Simulation summary

crystal	space group	case	lab value	method	remark	result
Mg₂Pd₃Zn	No. 123	(101) surface, 11.4-Å-thick slab	-	GGA-PBEsol	doubtful	density of states N(E) averaged over approximately E_F ± 0.2 eV 0.328 states/eV per atom
Hf4Te3SH4Br4	R3m	-	-	HSE06+D3	-	D_calc 7.463 g/cm^3; nearest-neighbor distance averaged over all atoms 2.412 Å; cell length a 7.178 Å; unit-cell edge length c 21.73 Å; average nearest-neighbor distance around S (CN = 6) 2.583 Å; average nearest-neighbor distance around Te (CN = 6) 2.857 Å
niobium gallium carbide MAX phase	-	Sc(Nb), site fraction 1/16	-	GGA-PBEsol	-	cell length a 3.119 Å; unit-cell edge length c 13.54 Å; ⟨d⟩ from the doped site to its 3 NNs 2.229 Å; relative change in mean atomic volume 0.543 %
Ti4CrN5	I4/mmm	(001) surface, 10.4 Å film	-	r²SCAN	not the ground state	magnetization M 0.2 μB per atom
Ni₅SiSe₂	No. 139	sheet, 2-layer slab	-	PBEsol+DMFT	-	largest long-lived d-shell local moment in the paramagnetic state 0.087 Bohr magnetons; maximum instantaneous local moment of a d shell 1.025 Bohr magnetons; quasiparticle mass enhancement 1.333
Rh2O3(II)-type aluminum(III) oxide	-	Pb(Al), site fraction 1/16	-	PET-OMat-S (machine-learned potential)	doubtful: the cell isn't fully relaxed	substitution energy 7.9 eV
Ti₆Ta₂Mo	No. 147	-	-	GGA-PBEsol	-	C33 262.3 GPa; C44 33.37 GPa; Poisson's ratio (Voigt–Reuss–Hill average) 0.365; aggregate compressional wave velocity V_P 4.909 km/s; shear sound speed (polycrystalline) 2.263 km/s; θ_D^el 297.4 K
Ge2Si5	C2/m	(001) surface, 17.6 Å film, hydrogen-capped	-	HISS	-	calculated E_gap 1.6 eV
HfIrAl₅	No. 123	Nb(Hf), site fraction 1/4	-	GGA-PBEsol	-	substitution energy 0.7 eV
SnZnSSe	-	Ga(Zn) in a sheet, site fraction 1/9	-	HSE06	doubtful: the run may have ended in a false, metastable or unconverged electronic or spin state	calculated widest gap in the density of states around E_F 1.645 eV; largest atomic spin magnetic moment 0.089 Bohr magnetons
MgMn₅Se₆	No. 189	-	-	HSE06	-	magnetization M 2.1 μB per atom
Au₄InSb₃	No. 8	-	-	GGA-PBEsol	-	E_form -0.1 eV atom⁻¹
NbWSi3C5	P3m1	V substituting for Nb, 1 in 4	-	GGA-PBEsol	-	density of states N(E) averaged over approximately E_F ± 0.4 eV 0.318 states/eV per atom
HgAlSCl	No. 156	-	-	HSE06+D3(BJ)	-	calculated widest gap in the density of states around E_F 1.791 eV; calculated occupied-unoccupied gap 1.791 eV
ScAlGe	No. 139	(001) surface, 13.7-Å-thick slab	-	OFR2	-	specific surface energy 1.0 J/m^2
ordered Ta₀.₆₂₅Nb₀.₃₇₅C	No. 123	-	-	SOGGA	-	density of states N(E) averaged over approximately E_F ± 0.4 eV 0.326 states/eV per atom
Ag₃Cl₅	No. 12	-	-	r²SCAN	-	E_form -0.6 eV atom⁻¹
ZnIn₂Se₂S₂	No. 35	-	-	LDA	-	m_e* 0.14 m₀
InAl₂GaP₃Sb	No. 6	-	-	r²SCAN	-	m_e* 0.17 m₀
LiO (dilithium peroxide)	No. 62	(010) surface, 9.8-Å-thick slab	bulk LiO (P63/mmc): optical gap = 3.0 eV (powder, 295 K, UV/Vis diffuse reflectance)	r²SCAN	-	calculated E_g (direct) 2.686 eV
Nb₂VC₂	No. 12	(001) surface, 11.0-Å-thick slab	-	HSE06	-	density of states N(E) averaged over approximately E_F ± 0.2 eV 0.425 states/eV per atom
zinc orthosilicate phase II	-	As(Zn), site fraction 1/8	-	HSE06	doubtful: it includes the strain energy of another functional's geometry	substitution energy 4.3 eV
NiAs-type cobaltous sulfide	No. 194	(101̄0) surface, 14.3-Å-thick slab	CoS (P63/mmc): work function = 4.21 eV (powder, UPS)	LDA	-	workfunction 5.4 eV
TiTa₂Ru₄Al	No. 166	(112̄0) surface, 8.7-Å-thick slab	-	HSE06	doubtful: it includes the strain energy of another functional's geometry	specific surface energy 2.8 J/m^2